When a nanosheet of molybdenum diselenide (MoSe$_{2}$) is calculated with DFT (PBEsol), the electron affinity is 3.95 eV. When a (11$\bar{2}$0)-oriented surface of magnesium scandium aluminum oxide MgScAlO$_{4}$ [R3m] (8.2 Å thin film) is calculated with DFT (PBE), the electron affinity is 2.05 eV. When a (001)-oriented surface of karrooite (magnesium dititanate) (5.1 Å thin film) is calculated with DFT (PBE), the electron affinity is 3.29 eV. When a (001)-oriented surface of rocksalt silver chloride (5.4 Å thin film) is calculated with DFT (PBEsol), the electron affinity is 4.45 eV. In the lab, AgCl (Fm-3m) shows an electron affinity of 3 eV. When a sheet of alpha-SnO [P4/nmm] (2 layers) is calculated with DFT-LDA, the electron affinity is 3.72 eV. In experiments on SnO (P4/nmm), the electron affinity is 3.8 eV (printed film about 4 nm thick, UPS). When a nanosheet of ordered Sn$_{0.5}$Ge$_{0.5}$Se [Pmc2$_{1}$] (2L) is calculated with HSE06@PBE (remark: doubtful), the electron affinity is 3.76 eV. When a (110)-oriented surface of ordered Zr$_{0.5}$Ti$_{0.5}$O$_{2}$ [Pmc2$_{1}$] (7.2 Å thin film) is calculated with DFT (PBE), the electron affinity is 4.04 eV. We ran PBE+D3(BJ) on the (11-20) surface of RbKCl2 [R-3m] (4.5 Å film) and found that its electron affinity is 1.41 eV. We ran PBE+D3 on a nanosheet of gallium(II) sulfide (GaS) [R$\bar{3}$m] (3L) and found that its electron affinity is 4.01 eV. We ran rev-vdW-DF2 on a sheet of Hf2ZrSe6 [C2/m] (1 layer) and found that its electron affinity is 5.23 eV. We ran DFT (PBEsol) on a (010)-oriented surface of M'-yttrium tantalate (10.8 Å thin film) and found that its electron affinity is 3.54 eV. When a (10$\bar{1}$0)-oriented surface of alpha-gallium nitride (5.5 Å thin film) is calculated with DFT (PBE), the electron affinity is 3.59 eV. Experiment gives it an electron affinity of 4.06 eV ((10-10) face, scanning tunnelling spectroscopy in vacuum).